DFT (r2SCAN) run on Ca2Pd3AgSn4 (space group P-4m2) finished: volume = 22.8 A^3/atom
r²SCAN+D3(BJ) run on S3SeW2 (space group No. 160) finished: volume = 18.6 A^3/atom
optPBE-vdW run on C20H14N2O8 (space group P-1), at 8 GPa finished: volume = 7.8 A^3/atom; vs experiment: C20H14N2O8 (P-1) at ambient pressure: volume 9.84 Å³/atom (296 K, diffraction)
DFT-LDA run on NiPd2Ta (space group No. 139) finished: volume = 13.6 A^3/atom